chalcopyrite ZnSiP2 (I-42d), Ru substituting for Si, 1 in 10
functional: HSE06
calculated widest gap near the Fermi level: 1.530 eV
calculated gap between filled and empty levels: 1.530 eV
measured: undoped ZnSiP2 (I-42d): band gap 2.08 eV (300 K, pseudodirect, reflectance spectra)

BeZn4S3Te2 (R3m), (11-20) surface, 5.9 Å film
functional: LDA
electron affinity: 4.05 eV

Bi2PoSe2 (R3m)
functional: rVV10
bulk modulus: 40 GPa

Hf2CoCu3Al2 (P3m1), neutral Cu vacancy (next to 3 Al, 1 Co, 3 Cu and 4 Hf), 32-atom cell
functional: HSE12s
density of states within about 0.4 eV of the Fermi level: 0.442 states/eV per atom

Se3Y2 (#167), (10-11) facet, slab thickness = 8.8 Å
functional: PBEsol
calculated band gap: 1.85 eV

AuRu4Sc5 (#123)
functional: LDA
density of states within about 0.2 eV of the Fermi level: 0.590 states/eV per atom

tetragonal BaNi2P4
functional: PBEsol
density of states within about 0.4 eV of the Fermi level: 0.382 states/eV per atom

BiBr6Li2Na (#146), neutral Bi self-interstitial (Bi_i), 40-atom simulation cell, with respect to the elemental phases
functional: PBEsol
formation energy: 2.30 eV

Au2Ag7Sn3 (Amm2)
functional: PBEsol
lattice constant a: 9.481 Å
lattice constant b: 3.025 Å
lattice constant c: 15.73 Å

In3Se4 (#12)
functional: r²SCAN+SOC
density of states within about 0.2 eV of the Fermi level: 0.175 states/eV per atom

Al2Au2Zr (#129), (100) facet, slab thickness = 8.1 Å
functional: HSE06
density of states within about 0.2 eV of the Fermi level: 0.426 states/eV per atom

CrNbP (#189), (10-10) facet, slab thickness = 5.5 Å
functional: HSE03
calculated band gap: 0.00 eV

NbNi3 (#194), (10-10) facet, slab thickness = 8.8 Å
functional: HSE06
calculated band gap: 0.00 eV

As2Ga3InSb2 (#35), neutral In antisite on the Ga site (In_Ga) (site 2 of 2), 32-atom simulation cell, with respect to the elemental phases
functional: LDA
remark: doubtful: it includes the strain energy of another functional's geometry
formation energy: 0.05 eV

ε-Ag2O11V4
functional: HSE06
calculated widest gap near the Fermi level: 2.194 eV
calculated gap between filled and empty levels: 2.194 eV
measured: Ag2O11V4 (C2/m): band gap 2.1 eV (nanostructure, UV-vis absorption)

AgMgSe4Zn2 (#121), neutral Ar interstitial defect (Ar_i), 32-atom simulation cell, with respect to the elemental phases
functional: TM
remark: doubtful: it includes the strain energy of another functional's geometry
formation energy: 0.54 eV

InPd2Zn (#225), (110) facet, slab thickness = 11.1 Å
functional: LDA
remark: doubtful
density of states within about 0.2 eV of the Fermi level: 0.401 states/eV per atom

Al2Ga3InSe3Te3 (#8)
functional: MS1
remark: doubtful: it includes the strain energy of another functional's geometry
energy of mixing from InGa5Te3Se3 and InAl5Te3Se3 in the Cm structure: -18.62 meV/atom

orthorhombic CuGeO3 (Pmma), Bi substituting for Ge, 25% Bi
functional: PBEsol+DMFT
remark: not the ground state
largest lasting moment of a d shell in the paramagnet: 0.867 μB
largest instantaneous moment of a d shell: 0.952 μB

CrSe4Te2W2 (#156), neutral Se vacancy (V_Se) (site 3 of 4), 36-atom simulation cell, with respect to the elemental phases
functional: rVV10
remark: doubtful
formation energy: 2.98 eV

AsSr (#71), (100) facet, slab thickness = 11.4 Å
functional: HISS
calculated smallest direct gap: 0.977 eV

Cs5CuSb2 (R-3m), (11-20) surface, 9.5 Å film
functional: LDA
electron affinity: 2.40 eV

PtSe2Te2Zr (#8), atomically thin sheet, 1 monolayer
functional: HSEsol
remark: doubtful
ionization energy: 5.35 eV

InN2SbTi4 (#187)
functional: PBEsol
formation energy: -1.19 eV per atom

Bi2CdK4 (#166), (11-20) facet, slab thickness = 6.1 Å
functional: LDA
ionization energy: 2.85 eV

V (Im-3m), Ti substituting for V, 1 in 32
functional: HSE06
density of states within about 0.4 eV of the Fermi level: 1.227 states/eV per atom

PtNi2B (Cmcm)
functional: PET-OMat-S (machine-learned potential)
bulk modulus: 221 GPa

Zr3PtRhPdAlIn2 (Pm)
functional: r2SCAN
volume: 18.7 Å³ per atom

Nb2Ta2Ti (#12), (100) facet, slab thickness = 13.4 Å
functional: PET-OMat-S (machine-learned potential)
surface energy: 2.45 J/m²

LaSe2 (#71), (100) facet, slab thickness = 4.3 Å
functional: TASK
ionization energy: 5.13 eV

Al6Ge4PtY2 (#166), neutral Ge antisite on the Al site (Ge_Al) (next to 3 Ge and 1 Pt), 52-atom simulation cell, with respect to the elemental phases
functional: r²SCAN+SOC
remark: doubtful: it includes the strain energy of another functional's geometry
formation energy: 1.40 eV

Br6FeZr (#12), S-for-Br substitution (S_Br) (site 2 of 2), 1-in-24 replacement
functional: optB88-vdW+U
remark: doubtful: the run may have ended in a false, metastable or unconverged electronic or spin state
largest spin moment on one atom: 3.663 μB